First-principles data

cubic BaZrO3 in Pm-3m
functional: WC
average volume per atom: 14.7 Å3/atom
observed: volume 14.73 Å³/atom (diffraction)